Q: What does hybrid DFT (HSE06) give for LiAlCl4 (lithium tetrachloroaluminate) in No. 82?
A: The computed lowest direct bandgap is 7.496 eV.

Q: What does DFT (PBEsol) give for SnGe5N8 in F-43m?
A: The computed lowest direct bandgap is 1.736 eV.

Q: What does DD-r²SCANH give for MgZnTe2 in No. 160 (-0.75% biaxial strain parallel to (0001))?
A: The computed lowest direct bandgap is 2.671 eV.

Task: estimate the DD-PBE0 result for SrZnSb in No. 12.
Answer: computed lowest direct bandgap 0.818 eV

Q: What does hybrid DFT (HSE06) give for MgCd3Se4 in R3m?
A: The computed lowest direct bandgap is 1.820 eV.

Q: What does M11 give for GaAl3As2PSb in Pm?
A: The computed lowest direct bandgap is 4.991 eV.

Q: What does hybrid DFT (HSE06) give for Be2CdZn2S5 in R3m (at 16 GPa)?
A: The computed lowest direct bandgap is 3.417 eV.

Measurements on MgZnO2 (alloy, P63mc) find a band gap of 4.5 eV (film).
Q: What does GW (G0W0@r²SCAN) give for MgZnO2 in R3m (+3.6% biaxial strain in the (10-10) plane)?
A: The computed lowest direct bandgap is 3.379 eV.